## face-centered cubic ruthenium
rSCAN results
remark: doubtful
mean Fermi velocity: 7.111 10⁵ m/s

## AlNb [P4/mmm], at the lattice parameters of AlMn
PBE results
remark: doubtful
mean Fermi velocity: 6.702 10⁵ m/s

## TaN (tantalum nitride) [P6₃mc]
PBE results
remark: doubtful
mean Fermi velocity: 2.778 10⁵ m/s

## Cu3Au-type Pt₃Ni
PBE results
remark: doubtful
mean Fermi velocity: 2.856 10⁵ m/s

## MnTe (manganese telluride) [P6₃/mmc]
LDA results
mean Fermi velocity: 2.820 10⁵ m/s
largest spin moment on one atom: 3.574 μB
measured: ordered moment = 5 μB (NiAs type, for Mn)

## B2 IrAl [Pm-3m], at 4 GPa
r²SCAN results
mean Fermi velocity: 4.283 10⁵ m/s
melting point: 2822 K
measured: IrAl (Pm-3m) at ambient pressure: melting point = 2393 K (phase-diagram study by thermal analysis)

## AgSbTe2 [R-3m]
r²SCAN+rVV10 results
remark: doubtful
mean Fermi velocity: 6.057 10⁵ m/s

## Au [Im-3m]
PBEsol results
mean Fermi velocity: 14.06 10⁵ m/s

## B8 aluminum arsenide, external pressure of 4 GPa
SCAN results
remark: doubtful
mean Fermi velocity: 6.975 10⁵ m/s

## BaPtSn [P6̄m2]
PBEsol results
remark: doubtful
mean Fermi velocity: 4.276 10⁵ m/s

## AuCuCl₂ [P4/mmm], at the lattice parameters of AgCuCl₂
AM05 results
mean Fermi velocity: 3.566 10⁵ m/s

## AlGaBi₂ [P4/mmm]
PBE results
remark: doubtful
mean Fermi velocity: 8.239 10⁵ m/s

## Mn₂SSe [P6̄m2]
PBE results
mean Fermi velocity: 2.931 10⁵ m/s
largest spin moment on one atom: 3.557 μB

## TiN (titanium nitride) [P6₃/mmc], at the lattice parameters of ZrN
PBE results
remark: doubtful
mean Fermi velocity: 2.775 10⁵ m/s

## MoAl [Cmmm], uniaxially strained by +3% along [100]
rSCAN results
remark: doubtful
mean Fermi velocity: 6.359 10⁵ m/s

## Cd [Fm-3m]
RPBE results
remark: doubtful
mean Fermi velocity: 14.66 10⁵ m/s

## CoNiPBr [P3m1]
LDA results
mean Fermi velocity: 2.615 10⁵ m/s
largest spin moment on one atom: 1.748 μB

## Cu3Au-type AuAg₃
LDA (VWN) results
mean Fermi velocity: 10.41 10⁵ m/s

## D022 vanadium trialuminide
PBE results
mean Fermi velocity: 2.149 10⁵ m/s

## AuAg₂Sb [P3m1]
r²SCAN results
remark: doubtful
mean Fermi velocity: 10.28 10⁵ m/s

## CoSe [P63/mmc]
PBE+rVV10L results
remark: doubtful
mean Fermi velocity: 3.195 10⁵ m/s

## HfZrN₂ [P6̄m2], ε_biax = +0.75% in the (101̄0) plane
vdW-DF-C09 results
remark: doubtful
mean Fermi velocity: 4.792 10⁵ m/s

## TaTiRu₂ [P4/mmm]
PBEsol results
mean Fermi velocity: 3.405 10⁵ m/s

## Al₃Co [Pm3̄m]
PBEsol results
remark: doubtful
mean Fermi velocity: 5.517 10⁵ m/s